DFT results

According to DFT (r2SCAN), a D023 hafnium trialuminide(114) slab (I4/mmm) (outermost layer HfAl3, subsurface HfAl3) has an outward relaxation of surface Hf atoms relative to the slab center of -0.07 Å. At the r²SCAN+rVV10 level, the (010) surface of BiSbO3 (Pnnm) (ending in Bi over O, from the bulk band edges) shows a valence band maximum below the vacuum level of 5.01 eV. According to r²SCAN+rVV10, the (001) surface of SrBiSe2F (P4/nmm) (ending in Se over Bi, from the bulk band edges) has an electron affinity χ of 4.78 eV. At the DFT (r2SCAN) level, a dilute Ba impurity in MnP-type nickel monosilicide (Pnma) (remark: it replaces Si) shows a ΔH_sol at saturation of 5.49 eV and a volume change of 22.5 Å³ per solute atom. According to RPA+ on HSE06's orbitals, Cl migration by the interstitial mechanism in AlN (wurtzite, charge -1) (remark: r2SCAN's barrier changed by +0.32 eV from the smaller supercell to the larger, so it may not be converged in the cell's size; r2SCAN's value in the smaller cell, where this and the later corrections are taken, differs from the larger cell's by 0.33 eV; this method missed its lab check) has a hopping barrier within the (0 0 1) plane of 1.22 eV. According to r²SCAN+rVV10, an As2S3O12(001) slab (P2_1/c) (outermost layer O, subsurface 2 O) has a surface formation energy of 0.20 J/m2. According to r²SCAN+rVV10, a neutral As vacancy in InAs (indium arsenide) (As-rich limit) has an unrelaxed defect formation energy of 2.69 eV and a net moment change of 0.9 Bohr magnetons. At the DFT (r2SCAN) level, an Au3SnSb2(001) slab (I4/mmm) (outermost layer Au, subsurface Sb) shows an isotropic surface stress f (tensile positive) of 0.3 N/m. According to DFT (r2SCAN), a La2RuPd3Ge4(100) slab (P-4m2) (outermost layer LaRuPdGe2, subsurface LaPd2Ge2) has a workfunction of 3.94 eV. At the r²SCAN with HSE06 band edges level, a Ti atom occupying a Ta lattice site in M-yttrium tantalate (C2/c) (remark: further charges may be stable) shows an emission bandwidth at room temperature for electron capture by a center of charge 0 of 0.69 eV. At the r²SCAN on a learned potential's paths level, diffusion of interstitial Bi in ZrTi6Bi6 (P6/mmm) (path: the easiest) shows a migration barrier of 1.28 eV. According to r²SCAN with HSE06 band edges, a F atom occupying an O lattice site in Sr2Bi2O2S3 (C2/m) (under the most favorable growth conditions for the defect) has a formation energy for E_F in the middle of the band gap of 0.52 eV. At the hybrid DFT (HSE06) level, a Bi14MoO24(112) slab (P1) (outermost layer BiO, subsurface Bi2O2 and BiO3, from the bulk band edges) shows a valence band maximum below the vacuum level of 5.85 eV. At the PBE0 level, a defect pair of a Nb atom occupying a Zr lattice site and a Si atom occupying a Zr lattice site in monoclinic zirconia (P2_1/c) shows an E_bind (Nb_Zr^+1 + Si_Zr^+1 ⇌ (Nb_Zr–Si_Zr)^+2, energy released on pairing) of 0.15 eV, an E_bind (Nb_Zr^+1 + Si_Zr^0 ⇌ (Nb_Zr–Si_Zr)^+1, energy released on pairing) of 0.32 eV, an E_bind (Nb_Zr^0 + Si_Zr^0 ⇌ (Nb_Zr–Si_Zr)^0, energy released on pairing) of 0.05 eV and an E_bind (Nb_Zr^-1 + Si_Zr^0 ⇌ (Nb_Zr–Si_Zr)^-1, energy released on pairing) of 0.07 eV. According to r²SCAN+rVV10, Pb4BiO4(PO4) (P-1) has a cell volume per atom of 16.6 Å³ per atom. Measurements on Pb4BiO4(PO4) (P-1) find a volume of 16.56 Å³/atom (diffraction). At the r²SCAN with HSE06 band edges level, a Ge atom occupying a Si lattice site in β-silicon triboride (most favourable growth environment for this defect, position 8i, (x, y, z) = (0.23, 0.25, 0.56)) shows a formation energy for E_F in the middle of the band gap of 0.06 eV.